First-principles data

(100)-oriented C1 Na4 O6 Zr1 surface (C2), 9.3 Å film / PET-MAD-S 1.6+D3(BJ) (machine-learned potential) / surface energy 0.71 J m⁻²
SnSi3Ge4 (Cm) / optB88-vdW / near-Fermi-level density of states (DOS, window half-width ≈ 0.4 eV) 0.084 states/eV per atom
In1 O3 Sc1 (R32) / PBE (remark: doubtful: it includes the strain energy of another functional's geometry) / formation energy from the elements -2.49 eV atom⁻¹
cadmium telluride, film with its surfaces parallel to the (10-10) planes, about 12 Å thick / HSE06@PBE / conduction band minimum below the vacuum level 3.71 eV
Al2 Ga1 La3 O9 (P-3m1), neutral La monovacancy (site 1 of 2), 45-atom cell / PBE (remark: doubtful) / net magnetic moment of the simulation cell (spin only) 0.244 Bohr magnetons / max. atomic spin moment ms 0.018 Bohr magnetons
L12 AlCu₃ (Pm-3m), Sn substituting for Cu, 1 in 24 / PBE / near-Fermi-level density of states (DOS, window half-width ≈ 0.4 eV) 0.280 states/eV per atom
Fe2Co2PtNi (P4/mmm) / EAM (force field) / Hill shear modulus 66.03 GPa / VRH-averaged elastic modulus E 177.9 GPa / second-order elastic constant C11 229.1 GPa / second-order elastic constant C12 184.2 GPa / second-order elastic constant C13 172.5 GPa / second-order elastic constant C33 225.9 GPa
Ag1 Co3 (I4/mmm) / MACE-MPA-0 (machine-learned potential) / compression modulus 166 GPa
α-GeSe (Pnma), sheet, 1 layer / PBE / ionization potential 4.47 eV; vs measured: GeSe (orthorhombic (GeS-type, Pnma)): ionisation energy 5.47 eV (photoemission)
(0001)-oriented D019 Mg₃Sn surface, 10.3 Å film / LDA / near-Fermi-level density of states (DOS, window half-width ≈ 0.2 eV) 0.343 states/eV per atom
NbWS2Se2 (P3m1), Cr substituting for W, 1 in 4 / rSCAN (remark: doubtful) / near-Fermi-level density of states (DOS, window half-width ≈ 0.4 eV) 0.377 states/eV per atom
Ta (Im-3m), (110) surface, 11.7 Å film / rSCAN / work function 4.92 eV; vs measured: work function 4.8 eV (bcc, (110) face)
(001)-oriented Pd3 Pt2 surface (Immm), 20.9 Å film / PBE / average nearest-neighbor distance 2.758 angstrom / slab thickness d between the centres of the outermost atoms 19.34 angstrom / smallest interatomic separation 2.722 angstrom
(110)-oriented zinc blende aluminum nitride surface, 4.6 Å film / PBE / surface energy 2.31 J m⁻²
(010)-oriented P4 Sr3 surface (Fdd2), 8.6 Å film / PBEsol / ionization potential 3.22 eV
Mo1 S1 Se3 W1 (P3m1), In substituting for Mo, 1 in 4 / PBEsol / computed HOMO-LUMO gap 0.000 eV